DFT results

We ran HSEsol on Al2 In3 N6 Sc1 in P31m, trigonal (-2.4% strain along the [11-20] axis, no transverse cell relaxation) and found that its computed band gap is 2.22 eV.
When MnFeCo in I4mm (+2% uniaxial strain along [100]) is calculated with WC, the density of states within about 0.2 eV of the Fermi level is 1.182 states/eV per atom, the mean Fermi velocity is 2.788 10⁵ m/s, the spin polarisation near the Fermi level is 31.70 % and the largest spin moment on one atom is 2.251 μB.
When F4 Li2 Mn1 in Cmmm, orthorhombic is calculated with MACE-MPA-0 (machine-learned potential), the volume is 12.2 Å³/atom.
When Hf1 O6 Pb2 Ru1 in I4/m, tetragonal is calculated with LDA, the density of states within about 0.2 eV of the Fermi level is 0.354 states/eV per atom, the spin polarisation near the Fermi level is -59.23 % and the largest spin moment on one atom is 1.279 μB.
When Ge1 S6 Sr1 Te1 in P-31m, trigonal is calculated with PBE (remark: doubtful), the density of states within about 0.4 eV of the Fermi level is 0.648 states/eV per atom.
We ran r²SCAN on F6 Li1 Ni1 Zn1 in P-31c, trigonal and found that its net magnetic moment is 0.00 μB/atom.
When As1 F1 Li4 in R-3m, rhombohedral is calculated with PET-MAD-S 1.6 (machine-learned potential), the formation energy is -1.41 eV/atom.
We ran PBEsol on Sn2C3Si3 in Cm (+2.25% uniaxial strain along [001]) and found that its density of states within about 0.2 eV of the Fermi level is 0.182 states/eV per atom, its energy relative to the unstrained cell is 3.752 meV/atom and its uniaxial stress, positive in tension is 3.148 GPa.
We ran MACE-MPA-0 (machine-learned potential) on Ba1 O6 Ru2 Sr1 in Amm2, orthorhombic (+1% uniaxial deformation along [100]) and found that its energy relative to the unstrained cell is 0.769 meV/atom and its uniaxial stress, positive in tension is 1.831 GPa.
When Al3In in Pm-3m is calculated with PBE, the volume is 19.2 Å³/atom.
We ran PBE on Mn1 Na1 O2 in P-1, triclinic ((001) in-plane biaxial strain of -1%) and found that its net magnetic moment is 0.00 μB/atom.
When YNbCoAu in Amm2 is calculated with r²SCAN, the lattice constant a is 3.993 Å, the lattice constant b is 3.374 Å, the lattice constant c is 11.15 Å, the density is 9.675 g/cm³, the mean distance to the nearest neighbour is 2.655 Å and the shortest distance from Co to its first shell of neighbours is 2.626 Å.
When a 2D form of S1 Se5 Zr3 (at the lattice parameters of Pt3SSe5) is calculated with LDA (remark: doubtful), the ionization energy is 5.61 eV.
When C in Fd-3m is calculated with GW (G₀W₀@PBE), the computed smallest direct gap is 7.322 eV. Measurements on it find a smallest direct gap of 7.3 eV (ultraviolet reflectance with Kramers-Kronig analysis).
When O8 Ti3 V1 in C222, orthorhombic (-1% uniaxial deformation along [100]) is calculated with PBEsol, the lattice constant a is 5.278 Å, the lattice constant b is 9.509 Å, the lattice constant c is 5.355 Å, the density is 3.985 g/cm³, the mean distance to the nearest neighbour is 1.915 Å and the shortest distance from V to its first shell of neighbours is 1.899 Å.
When TaVN2 in P-6m2 is calculated with PET-OMAD-S (machine-learned potential), the bulk modulus is 311 GPa.
We ran PBE on Ba1 O6 Pb1 Zr2 in Amm2, orthorhombic (at 9 gigapascals) and found that its computed smallest direct gap is 3.857 eV.
We ran SevenNet-l3i5 (machine-learned potential) on C3 N3 Nb2 Ti4 in Pm, monoclinic ((001) in-plane biaxial strain of +1.6%) and found that its energy relative to the unstrained cell is 7.653 meV/atom and its mean in-plane stress, positive in tension is 7.242 GPa.
We ran r²SCAN on O6 Pb1 Sn1 Sr2 in Fm-3m, cubic and found that its density is 6.937 g/cm³, its mean distance to the nearest neighbour is 2.220 Å, its lattice constant a is 8.300 Å and its mean distance from the Pb site to its 6 nearest neighbours is 2.119 Å.
When O8 Si1 Zr3 in P2/m, monoclinic (at the lattice parameters of Sn3SiO8) is calculated with PBEsol, the computed band gap is 2.59 eV.
We ran PBE on Au3In3N2Sb2 in P4mm and found that its volume is 21.6 Å³/atom.
When PbSnO3 in Pm-3m (on the lattice of PbTiO3) is calculated with PW91+SOC, the computed smallest direct gap is 2.750 eV. Measurements on unstrained PbSnO3 (Fd-3m) find a band gap of 2.8 eV (powder, UV-vis diffuse reflectance).
We ran GFN1-xTB (tight binding) on a 2D form of S1 Se1 Zr1 (remark: without LO-TO splitting) and found that its highest zone-center phonon frequency is 271 cm-1.
We ran PBEsol on Co2Ni3Cu2 in Cm (-0.8% uniaxial strain along [001]) and found that its longest distance from Cu to its first shell of neighbours is 2.537 Å and its mean transverse strain is 0.292 %.